formula; symmetry; case; method; remark; static dielectric constant; measured
LiSr2AgO4; P4/mmm, tetragonal; -; DFT-r2SCAN; doubtful; 13.6; -
Ca2In4S5O3; Cm, monoclinic; -; DFT-r2SCAN; -; 14.0; -
SrZn2F6; P-31m, trigonal; -1% [1-100] uniaxial strain; DFT-r2SCAN; -; 7.4; -
Mg3Zn3S2Te3Se; Cm, monoclinic; +1% [010] uniaxial strain; DFT-r2SCAN; -; 8.8; -
NaBrF2; P63/mmc; -1.5% uniaxial strain along [0001]; DFT-PBEsol; -; 6.3; -
cubic K2LiAlH6; -; +1.6% biaxial (001) strain at constant perpendicular cell length; DFT-r2SCAN; -; 9.8; -
Na2HgTe2; I4/mmm, tetragonal; -; DFT-r2SCAN; -; 7.9; -
spinel ZnIn2O4; Fd-3m; -; r²SCAN+D4; -; 10.4; -
YInO3; Pnma, orthorhombic; -; DFT-r2SCAN; -; 35.2; YInO3 (hexagonal, P63cm): static permittivity 10 (298 K, impedance analysis)
CsSnTeS2; P1; -; DFT-r2SCAN; -; 9.4; -
Li3H3I2ClBr3; Cm, monoclinic; -; DFT-r2SCAN; -; 5.0; -
Be2Cd3STe4; Imm2, orthorhombic; pressurized to 6 GPa; DFT-r2SCAN; -; 9.8; -
LuTaO4; Cmcm, orthorhombic; -; DFT-PBEsol; -; 9.7; LuTaO4 (M'-type fergusonite, P2/a, P2/c): static permittivity 16.2 (ceramic, 300 K, infrared reflectivity fit)
SrCaMgTeO6; Cm; -; DFT-r2SCAN; -; 21.8; -
Be2Cd2Se3S; Cm, monoclinic; -; DFT-PBEsol; -; 10.0; -
LaPbO2Br; I4mm, tetragonal; -1% biaxial strain parallel to (001); DFT-r2SCAN; -; 15.8; -